Calculated properties

| Compound | Space group | Case | Theory | Remark | Result | observed |
|---|---|---|---|---|---|---|
| LiAg3 | P63/mmc | - | DFT (PBEsol) | - | density of states within about 0.4 eV of the Fermi level 0.294 states/eV per atom | - |
| InAlO2 | P63/mmc | Cd substituting for In, 1 in 8 | DFT (PBEsol) | - | calculated gap between filled and empty levels 0.000 eV | - |
| WMoSeTe₃ | P3m1 | neutral W antisite on the Te site (W(Te)) (site 1 of 3), supercell of 24 atoms | rev-vdW-DF2 | - | mean outward shift of the defect site's first shell of neighbours -0.237 Å; largest shift of a host atom 0.254 Å | - |
| HgZnSSe | R3m | - | DFT (PBEsol) | - | lowest optical phonon at the zone centre (negative if imaginary) 35.47 cm⁻¹ | - |
| CrCo | - | thin (110)-oriented layer, thickness ≈ 9 Å, indexed as {100} in the underlying cubic cell, Nb substituted for the outermost Cr | DFT (PBE) | - | net moment 0.0 μB per atom | - |
| Y₄SeSTe₄ | Imm2 | - | PET-OMat-S (machine-learned potential) | - | energy of formation -1.5 eV per atom | - |
| CdSb-type zinc monoarsenide(1 0 0) slab | - | 8.6 Å thick film | PBEsol+U | - | electron affinity 4.3 eV | - |
| CaCd₂As₂(11-20) slab | P-3m1 | 6.6 Å thick film | DFT (PBEsol) | - | electron affinity 4.2 eV | - |
| Ru₃NiPt₂Al₆ | Cmmm | - | MACE-MPA-0 (machine-learned potential) | - | volume 14 Å³ per atom | - |
| Y₂ScAlN₄ | R3m | - | DFT (PBE) | - | lowest optical phonon at the zone centre (negative if imaginary) 111.4 cm⁻¹ | - |
| Ta₈BC₃ | P422 | - | TPSS | - | density of states within about 0.4 eV of the Fermi level 0.426 states/eV per atom | - |
| Mo₃TeSe₅ | - | nanosheet | HSE06@PBE | - | calculated band gap 1.9 eV | - |
| Ta₂O₅ (tantalum pentoxide) | Pmmn | - | MACE-MPA-0 (machine-learned potential) | doubtful | energy of formation -3.0 eV per atom | Ta2O5 (phase not stated): formation enthalpy = -489 kcal/mol (298 K) |
| InGaAlP₃(1 1 0) slab | C222₁ | 5.3 Å thick film | HSE06@PBE | - | electron affinity 3.3 eV | - |
| Bi₂InSbS₆ | Cm | - | PBE+D3(BJ) | - | mean spacing of the layers 8.601 Å | - |
| LiNbO3 | C2/c | (001) surface, 19.6 Å film | PBE0@PBE | - | electron affinity 2.6 eV | LiNbO3 (R3c): electron affinity = 1.5 eV |
| ScCrO₃ (scandium chromite) | R3c | neutral Sc antisite on the Cr site (Sc(Cr)), 40-site supercell, all Δμ = 0 relative to the elemental phases | DFT (PBE) | - | defect formation energy -3.6 eV | - |
| In₂GaAlO₆ | P-6m2 | neutral O vacancy (V(O)) (next to 1 Al), 30-site supercell, all Δμ = 0 relative to the elemental phases | DFT (PBEsol) | doubtful: it includes the strain energy of another functional's geometry | defect formation energy 4.6 eV | - |
| Ru₂CoNiAl₄ | R-3m | neutral Al vacancy (V(Al)) (8-fold site), supercell of 32 atoms | DFT (PBEsol) | - | density of states within about 0.4 eV of the Fermi level 0.417 states/eV per atom | - |
| Sn₂GeSiO₈ | Cmm2 | Bi replacing Sn (Bi(Sn)) (site 2 of 2), 1 out of 4 | DFT (PBE) | doubtful | net spin moment of the cell 0.246 μB; largest spin moment on one atom 0.054 μB | - |
| Sn₂Ge₆S₃Se₅ | - | nanosheet | DFT-LDA | - | ionization potential 4.6 eV | - |
| K₅Cl₄I | C2/m | neutral interstitial K (Kᵢ), supercell of 30 atoms | PBEsol+D3(BJ) | doubtful: the moment doesn't fit the electron count, so bands are partly filled on this k-mesh | net spin moment of the cell 0.556 μB; largest spin moment on one atom 0.006 μB | - |
| CdCl2-type cobalt chloride | R-3m | nanosheet, 2-layer stack | vdW-DF-cx | - | cleavage energy 0.3 J/m² | - |
| CuAlTe₂ (copper aluminum ditelluride) | R-3m | - | DFT (PBE) | - | volume 23 Å³ per atom | - |
| AgAuF₄ (silver tetrafluoroaurate) | I4/mcm | - | DFT (PBEsol) | - | volume 14 Å³ per atom | volume = 15.12 Å³/atom (diffraction) |
| Ir2SbAsS2 | P21 | (001) surface, 11.8 Å film | DFT (PBEsol) | - | ionization potential 5.0 eV | - |
| vacancy-ordered double perovskite Rb2SnBr6 | Fm-3m | Cs substituting for Rb, 1 in 8 | DFT (PBEsol) | - | substitution energy -0.2 eV | - |
| BiSb₃Se₆ | - | neutral Se vacancy (V(Se)) (site 1 of 6) in a sheet, 20-site supercell, all Δμ = 0 relative to the elemental phases | DFT (PBEsol) | - | defect formation energy 1.4 eV | - |
| zinc-blende SiGe | - | As replacing Ge (As(Ge)), 1 out of 16 | r2SCAN meta-GGA | - | lattice constant a 5.553 Å; mean distance from the doped site to its 4 nearest neighbours 2.440 Å; change in volume per atom -0.279 % | - |
| Bi₂MnAlO₆ | R3 | - | DFT (PBEsol) | - | volume 12 Å³ per atom | - |
| CaCu₂O₂ | I4₁/amd | - | TPSS | - | mean electron mass 0.24 electron masses | - |
| CrGeTe2 | P-3m1 | - | DFT (PBE) | - | lowest optical phonon at the zone centre (negative if imaginary) 68.63 cm⁻¹ | - |